- NbNiCu2 in P4mm, on the lattice of MoNiCu2: PBEsol near-Fermi-level density of states (DOS, window half-width ≈ 0.2 eV) 0.616 states/eV per atom, avg. Fermi velocity v_F 4.354 10⁵ m/s
- LiLuTe₂ in R3̄m, rhombohedral: PET-MAD-S 1.6 (machine-learned potential) single-crystal elastic constant C44 16.92 GPa, Hill-averaged Poisson ratio 0.238, speed of sound (longitudinal, polycrystalline) 3.149 km s⁻¹, transverse elastic wave velocity in the polycrystal 1.847 km s⁻¹, θ_D^el 202.4 K
- Rb₃K₂AgBiSb in R3m, rhombohedral: revPBE0 calculated energy gap 1.52 eV
- ordered CuIn₀.₅Ga₀.₅Te₂ in I4̄, tetragonal, +1.5% (110) biaxial strain: PBE0 calculated direct band gap 1.544 eV [experimental value: CuIn0.5Ga0.5Te2 (alloy, I-42d): band gap = 1.27 eV (film, optical absorption)]
- TaVPt₆ in Cmmm, orthorhombic, +2.4% (001) biaxial strain: PBEsol V/N 15.4 Å3/atom
- ordered Lu₂In₀.₅Ga₀.₅N₃ in P2/m, monoclinic: PET-OMat-S (machine-learned potential) lowest ω_opt(Γ) (< 0 if imaginary) 15.73 cm⁻¹
- stannite Cu₂MnSnS₄ in I4̄2m, tetragonal, +0.5% (110) biaxial strain: PBEsol near-Fermi-level density of states (DOS, window half-width ≈ 0.2 eV) 0.161 states/eV per atom, electron spin polarization in an energy window around E_F 26.49 %, max. atomic spin moment m_s 3.935 μB, strain energy 0.370 meV per atom, avg. in-plane stress (+ = tension) 0.609 GPa [experimental value: unstrained Cu2MnSnS4 (I-42m): ordered moment = 4.28 μB (single crystal, for Mn, 2 K, single-crystal neutron diffraction)]
- V₅Cu in Cmmm, orthorhombic: HSE06 V/N 12.9 Å3/atom
- ordered TiSSe₀.₅Te₀.₅ in P3m1, trigonal: rVV10 near-Fermi-level density of states (DOS, window half-width ≈ 0.2 eV) 0.454 states/eV per atom
- W3MoSe2Te6 in P3m1, -1.2% uniaxial strain along [1-100]: r²SCAN+rVV10 calculated energy gap 0.42 eV
- Ta₂Se₃ in P2₁/m, monoclinic, -1.2% (100) biaxial strain: r2SCAN V/N 20.0 Å3/atom
- TiTa₂Nb₅ in I4/mmm, tetragonal: PET-OMat-S (machine-learned potential) ΔH_f 0.02 eV/atom